* Sr2LaY2Se4I2 (P-3m1): r2SCAN+rVV10 mean atomic volume 30.3 A^3/atom
* TlTaO₃ (thallium tantalum oxide) (R3̄): HSE06 calculated minimum direct band gap 4.81 eV, ρ 6.99 g cm⁻³
* Li₃Ag₃PbBr₈ (lithium silver lead bromide) (R3m): HSE06 calculated band-gap energy 3.19 eV
* ordered Ga₀.₂₅Al₀.₇₅As (P3m1): r2SCAN+rVV10 modulus of rigidity (G) 45 GPa, Young's modulus E 112 GPa
* V₂O₅ (vanadium oxide) (C2/m): HSE06 calculated minimum direct band gap 3.31 eV [observed: V2O5 (Pmmn): smallest direct gap = 2.3 eV (powder, diffuse reflectance)]
* LiIn₅S₈ (lithium indium sulfide) (F4̄3m): HSE06 magnetic moment per atom 0.00 Bohr magnetons per atom
* Y₃SiSe₂ (1 3 0) surface (Immm): r²SCAN E_vac − E_F 2.99 eV
* Al₂SiO₅ (I4₁/amd): PBEsol ρ 3.35 g cm⁻³, ΔE vs. competing phases 18 meV atom⁻¹ [observed: Al2SiO5 (andalusite, Pnnm): density = 3.16 g/cm³ (specific gravity of mineral)]
* Ag₂NbMo₂Te₆ (silver niobium molybdenum telluride) (C2/m): r2SCAN+rVV10 ρ 7.95 g cm⁻³, ΔE vs. competing phases 104 meV atom⁻¹, cohesive energy 3.86 eV/atom, total density of states (TDOS) at E_F 0.26 per eV per atom
* CuAu-ordered CuAlSe₂, temperature: 300: r²SCAN c-axis lattice thermal conductivity at 300 K from the Boltzmann transport equation with r2SCAN 6.73 W/(m·K)
* Li4Al2Ti5Nb4O25 (P1): HSE06 calculated minimum direct band gap 4.01 eV
* NiAs-type BeTe (P63/mmc): r2SCAN, from the optical spectrum Drude plasma energy ħω_p 2.45 eV
* PaBO4 (I41/amd), temperature: 300: Boltzmann equation in the hybrid HSE06 average lattice thermal conductivity at 300 K from the Boltzmann transport equation (HSE06) 12.20 W/(m·K), lowest principal lattice thermal conductivity κ_lat at T = 300 K with the HSE06 hybrid functional 10.7 W/(m·K), κ_L anisotropy (max/min) at 300 K from the HSE06 phonon BTE 1.41, mean relative phonon linewidth at 300 K (BTE, HSE06) 1.16 %, coherence fraction κ_C/κ_L at 300 K (HSE06, BTE) 2.99 %
* NaAg₇Ta₈O₂₄ (sodium silver tantalum oxide) (R3): r²SCAN modulus of rigidity (G) 75 GPa, Young's modulus E 196 GPa
* ZnTiN₂ (zinc titanium nitride) (I4̄2d): r²SCAN modulus of rigidity (G) 63 GPa, Young's modulus E 169 GPa
* ZnBe₄Te₄Se (R3m): HSE06 mean atomic volume 22.5 A^3/atom
* Ni₃Be₂Si (nickel beryllium silicide) (P3̄m1): r²SCAN ρ 6.49 g cm⁻³, ΔE vs. competing phases 4 meV atom⁻¹, cohesive energy 4.87 eV/atom, total density of states (TDOS) at E_F 0.47 per eV per atom
* TiZn₂Sn intermetallic (P4/mmm), gap: HSE06: an index that was given by hand (remark: with an index that was given by hand) mask-induced best-focus difference between two pitches 6.6 nm, film thickness required to reach an optical density of 3 at 193 nm 48 nm, image contrast of the mask's dense lines 94.3 %, refractive index n of the film at 193 nm 1.80, extinction coefficient k of the film at 193 nm 2.20
* Ti₄SiC₂O (P6₃/mmc): r²SCAN r2SCAN square-wire resistivity ρ (w = 8 nm, T = 300 K) 81.8 μΩ cm
* CrTiO2N (Cc): PBEsol ΔH_f -2.01 eV/atom
* GdAu₃O₆ (gadolinium gold oxide) (P6₃mc): HSE06 calculated minimum direct band gap 3.27 eV, calculated E_g^SOC 3.06 eV
* Cu7Be6 (R-3m), (0001) surface: r²SCAN surface formation energy 1.98 J m⁻²
* CsTa2RuTe2Se (P21/m): vdW-DF3-opt2 ρ 7.89 g cm⁻³, ΔE vs. competing phases 34 meV atom⁻¹, total density of states (TDOS) at E_F 0.25 per eV per atom
* Ca₂AgO₃ (calcium silver oxide) (C2/c): HSE06 calculated band-gap energy 1.42 eV